DFT results

In the lab, MgTiO3 (R-3) shows a band gap of 3.7 eV (298 K). Calculations on geikielite (MgTiO₃) with PBE0 yield a computed minimum direct band gap of 5.979 eV. When SiO2 (P42/mnm) is measured, the optical gap is 8.75 eV (single crystal, 290 K, optical absorption threshold). Calculations on keatite (SiO₂) (P4₃2₁2, No. 96) with PBE+D3(BJ) yield a computed minimum direct band gap of 6.106 eV. With PBE0@PBE, we obtain for Hf₂SnGeO₈ (Cmmm, No. 65) a computed minimum direct band gap of 4.557 eV. With GW (G0W0@PBEsol), we obtain for SiGe (P3m1, No. 156) (-1.5% uniaxial strain along [1-100]) a computed minimum direct band gap of 1.130 eV. Calculations on HfGeTiSiO₈ (I-4m2, No. 119) with hybrid DFT (HSE06) yield a computed minimum direct band gap of 2.716 eV. With HSE06@PBE, we obtain for In₂GaAlP₄ (P3m1, No. 156) a computed minimum direct band gap of 1.394 eV. In experiments on Al2GaN3 (alloy, P63mc), the band gap is 4.87 eV (film, optical transmittance and reflectance). With DFT (r2SCAN), we obtain for Al₂GaN₃ (Pm, No. 6) a computed minimum direct band gap of 3.724 eV. With TPSS, we obtain for HfZrTi2O8 (Pmm2) a computed minimum direct band gap of 2.404 eV. Calculations on In₂AlAsSb₂ (P3m1, No. 156) (at 6 GPa) with PBE0 yield a computed minimum direct band gap of 1.031 eV. With DFT-PBEsol, we obtain for PbTiO₂S (P4mm, No. 99) a computed minimum direct band gap of 1.406 eV. Calculations on AgAl₅S₈ (F-43m, No. 216) (at 6 GPa) with hybrid DFT (HSE06) yield a computed minimum direct band gap of 2.519 eV. Experiment gives HfSe2 (P-3m1) a smallest direct gap of 2.02 eV (1T, reflectivity). With HSEsol, we obtain for CdI2-type HfSe₂ a computed minimum direct band gap of 2.086 eV. With DFT-PBEsol, we obtain for Y6ScInN8 (C2/m) a computed minimum direct band gap of 0.670 eV. With HSE06@PBE, we obtain for BeHgZn₂Te₄ (C2, No. 5) (+2.4% biaxial strain in the (001) plane) a computed minimum direct band gap of 1.521 eV. As measured, unstrained SiC (3C, F-43m) has a smallest direct gap of 6.0 eV (298 K). With HSE06@PBE, we obtain for 8H-SiC (+1.5% biaxial strain in the (10-10) plane) a computed minimum direct band gap of 3.852 eV. With DFT-PBE, we obtain for Sr₃ZrTi₂O₉ (P4/mmm, No. 123) (+2.4% biaxial strain in the (001) plane, other dimensions held) a computed minimum direct band gap of 2.066 eV.